How well do first-principles methods describe CoSb2O6 (P-31m)?

### Lattice constant a
| source | value | notes |
|---|---|---|
| PBEsol | 5.198 Å | calculated |
| lab | 5.132 Å | powder XRD |

### Lattice constant c
| source | value | notes |
|---|---|---|
| PBEsol | 4.407 Å | calculated |
| lab | 4.552 Å | powder XRD |